First-principles data

According to rev-vdW-DF2, a two-dimensional structure of monoclinic TiHfSe2Te2 in Pm, no. 6 (1L) (remark: doubtful) has an electron work function of 5.10 eV. At the PBE level, orthorhombic Ni2RuSi6(001) in Immm, no. 71 (5.8 Å thick film) shows an electron work function of 4.98 eV. At the LDA level, a (010) film of TiPtSi2 (about 13 Å thick (on the ordered crystal's own axes), with Ni for the outermost Pt) shows an electron work function of 4.90 eV. At the LDA level, a (010) thin film of CrAs (thickness ≈ 7 Å, Sb substituted for the outermost As) shows an electron work function of 4.98 eV. According to revPBE, a (110) thin film of NbTaC2 (parent-cubic {100} orientation, thickness of about 11 Å, with replacement of the outermost niobium by tungsten) has an electron work function of 3.71 eV. At the WC level, the (001) surface of Ta2C in Pbcn (8.1 Å film) shows an electron work function of 3.18 eV. According to RPBE, CaF2-type CoSi2(111) (9.2 Å thick film) has an electron work function of 5.00 eV. Experiment gives CoSi2 (Fm-3m) a work function of 4.4 eV. At the LDA level, monoclinic Ge2Sb2Te5(010) in Cm, no. 8 (9.2 Å thick film) shows an electron work function of 4.99 eV. Experimentally, Ge2Sb2Te5 (metastable rock salt, Fm-3m) has a work function of 5.1 eV (film, (111) face, laser photoemission). According to LDA, orthorhombic TiSi(010) in Cmmm, no. 65 (12.3 Å thick film) has an electron work function of 3.85 eV. According to PBEsol, orthorhombic PtSi(010) (7.2 Å thick film) has an electron work function of 4.93 eV. In the lab, PtSi (Pnma) shows a work function of 4.97 eV. At the PBEsol level, orthorhombic Al2Ga3Sb5(100) in Imm2, no. 44 (6.5 Å thick film) (remark: doubtful) shows an electron work function of 4.73 eV. According to r2SCAN, hexagonal PtMn3(10-10) in P63/mmc, no. 194 (8.9 Å thick film) (remark: doubtful) has an electron work function of 4.95 eV. According to PBE, a neutral S monovacancy (next to 1 Mo and 2 Re) in a sheet of ReMoS4 (36-atom host supercell) (remark: doubtful) has an electron work function of 4.30 eV. According to r2SCAN+D3(BJ), fcc Cu(111) (8.4 Å thick film) has an electron work function of 4.77 eV. Measurements on the (111) surface of Cu (Fm-3m) find a work function of 4.94 eV (fcc, single crystal, (111) face, photoemission). According to r2SCAN, the (110) surface of B2 AlNi in Pm-3m (4.1 Å film) has an electron work function of 4.85 eV. In experiments on it, the work function is 4.81 eV (CsCl structure (B2), (110) face, photoemission low-energy cutoff). At the LDA level, a two-dimensional structure of monoclinic CuSnO2 in Cm, no. 8 (1L) shows an electron work function of 4.82 eV. According to PBEsol, hcp Hf(10-10) (13.7 Å thick film) has an electron work function of 3.99 eV. Measurements on Hf (P63/mmc) find a work function of 3.53 eV (thermionic). At the PBEsol level, orthorhombic ZrHf4N5(010) in Immm, no. 71 (6.8 Å thick film) shows an electron work function of 2.30 eV. At the PBEsol level, orthorhombic Ti4ZrN5(001) in Immm, no. 71 (15.1 Å thick film) shows an electron work function of 3.06 eV. At the PBEsol level, cubic Pd(111) in Fm-3m, no. 225 (4.5 Å thick film) shows an electron work function of 5.37 eV. When it is measured, the work function is 5.55 eV ((111) face). According to optB86b-vdW, a two-dimensional structure of trigonal ZrSeTe in P3m1, no. 156 (number of layers: 2) (remark: doubtful) has an electron work function of 5.05 eV. According to PBE, monoclinic Mg2BaN2(110) in P2/m, no. 10 (10.7 Å thick film) (remark: doubtful: the cells may differ in a second way, such as a distortion that only some of them made, so their differences needn't come from the stated change) has an electron work function of 2.36 eV. According to rev-vdW-DF2, a two-dimensional structure of monoclinic TaZrS2Se2 in Pm, no. 6 (number of layers: 2) (remark: doubtful) has an electron work function of 5.37 eV. According to PBEsol, orthorhombic NiPtGeSi(010) in Pmc21, no. 26 (5.9 Å thick film) has an electron work function of 4.82 eV. At the PW91 level, monoclinic AuPt3(001) in C2/c, no. 15 (9.1 Å thick film) shows an electron work function of 5.63 eV. At the LDA level, a two-dimensional structure of rhombohedral PtTe in R-3m, no. 166 (number of layers: 2) shows an electron work function of 4.82 eV. According to AM05, tetragonal Ni3Co2Fe(110) in P4mm, no. 99 (5.2 Å thick film) has an electron work function of 4.55 eV. According to r2SCAN, the (101) surface of L10 NiPt in P4/mmm (4.3 Å film) (remark: doubtful) has an electron work function of 5.26 eV. At the r2SCAN+D3(BJ) level, a two-dimensional structure of 4Hb-TaSe2 (number of layers: 2) (remark: doubtful) shows an electron work function of 5.55 eV. At the PBEsol level, Ge substituting for Sb (site 1 of 3) in a sheet of BiSb3Te6 (1 in 6) (remark: doubtful) shows an electron work function of 5.00 eV. At the PBE level, full-Heusler Co2MnGe(110) (4.0 Å thick film) shows an electron work function of 4.49 eV. At the PBEsol level, B1 YAs(001) (5.8 Å thick film) shows an electron work function of 3.84 eV.